Calculated properties

| Crystal | Space group | System | Method | Remark | Calculated electronic band gap [eV] | lab value |
|---|---|---|---|---|---|---|
| MnSeF | P3m1 | +0.75% shear strain between [11-20] and [1-100] | HSE06 | - | 0.00 | - |
| Au2HgSiSe4 | I-42m, no. 121 | - | BEEF-vdW | - | 0.00 | - |
| Ca6Se3O2 | C2/m | +0.5% biaxial strain in the (001) plane | HSE06 | - | 0.69 | - |
| Cd2Sn2SSe2Te | Pmm2, no. 25 | on the lattice of Sn2Pb2SSe2Te | MS-B86bl | - | 0.00 | - |
| vanadium bismuth oxide (VBiO5) | C2/c, no. 15 | +0.75% biaxial strain in the (001) plane | HSE06 | - | 2.19 | - |
| Zr-Co-Zn compound ZrCoZn | Cmcm, no. 63 | +1.6% uniaxial strain along [001], other dimensions held | HISS | - | 0.00 | - |
| La-Hf-Ga compound LaHfGa2 | Cmmm, no. 65 | - | rVV10 | - | 0.00 | - |
| barium tungsten sulfide (BaWS4) | I4_1/a, no. 88 | - | HSE06 | - | 2.33 | - |
| Rb3SeF | Pm-3m, no. 221 | - | PBEsol | - | 1.97 | - |
| CuAu-type NiPt | - | - | r2SCAN+SOC | - | 0.00 | Pt0.5Ni0.5 (alloy, disordered fcc, Fm-3m): band gap = 0 eV (a metal, no gap) |
| Ba2LuPO6 | Fm-3m, no. 225 | +1.6% biaxial strain in the (001) plane, other dimensions held | HISS+SOC | - | 7.01 | - |
| Hf-Pt-Zn compound HfPtZn2 | Fm-3m, no. 225 | - | SOGGA | - | 0.00 | - |
| Ga4AlAs2N3 | P1, no. 1 | - | LDA | - | 0.91 | - |
| Cu2Sb-type MnAlGe | - | - | HSEsol | - | 0.00 | band gap = 0 eV (metallic, no gap) |
| In2Al2AsBi3 | P3m1, no. 156 | on the lattice of In2Al2AsSb3 | TASK | - | 0.00 | - |
| Cu2SiS3 | Imm2 | -1.5% biaxial strain in the (010) plane | HSE06 | - | 1.34 | unstrained Cu2SiS3 (phase not stated): band gap = 2.56 eV |
| molybdenum vanadium nitride (Mo2VN3) | Amm2, no. 38 | - | AM05 | - | 0.00 | - |
| Ag2HgGeS3Te | Cm, no. 8 | +3% biaxial strain in the (001) plane | HSE06 | - | 0.76 | - |
| tungsten oxide (WO3) | P4/nmm, no. 129 | - | QSGW | - | 2.36 | WO3 (P21/c): band gap = 2.6 eV (bulk) |
| lanthanum rhodium aluminum germanide (La3RhAl3Ge2) | P-62m, no. 189 | - | PBEsol | - | 0.00 | - |
| CsBrF2 | R-3m, no. 166 | - | revTPSS | - | 3.60 | - |
| AlB2P2As | Imm2, no. 44 | -0.5% biaxial strain in the (100) plane | PBEsol | doubtful: the gap is so narrow that the bands may be crossed or inverted | 0.10 | - |
| Al-Ag-Cu compound AlAgCu4 | F-43m, no. 216 | - | r2SCAN+SOC | - | 0.00 | - |
| AuCuIn2Te4 | I-4 | - | HISS+SOC | - | 0.72 | - |
| Ti5NbCN5 | P3m1, no. 156 | - | HSE06 | - | 0.00 | - |
| Cu2ZnI4 | I-42m | - | r2SCAN | - | 2.13 | Cu2ZnI4 (I-42m): band gap = 3.1 eV (film, optical absorption) |
| HgZn4Te4S | I-4, no. 82 | - | HSE06 | - | 1.89 | - |
| indium gallium aluminum nitride (InGaAl2N4) | I-42m, no. 121 | +2.4% biaxial strain in the (001) plane | evGW0@r2SCAN | - | 3.29 | - |
| CsRbCdZn2O4 | Cm | - | HSE06 | - | 2.58 | - |
| LiReO4 | I-4 | - | DD-r2SCANH | - | 8.77 | - |
| indium aluminum nitride (In2AlN3) | P6_3mc, no. 186 | - | GW (G0W0 from r2SCAN) | - | 1.35 | - |
| cadmium hafnium oxide (Cd2HfO4) | C2/m, no. 12 | +1.5% biaxial strain in the (001) plane | r2SCAN | - | 2.20 | - |